Calculations on MgGeN2 in R-3m (-1% isotropic strain within the (10-10) plane) with r²SCAN yield a calculated smallest direct gap of 3.601 eV. In the lab, MgGeN2 (Pna21) shows a band gap of 4.28 eV (film, optical transmittance).
Calculations on zinc beryllium selenide (ZnBeSe2) in I-42d (shear strain of +3% between the [110] and [001] directions) with GGA-PBEsol yield a calculated smallest direct gap of 2.406 eV.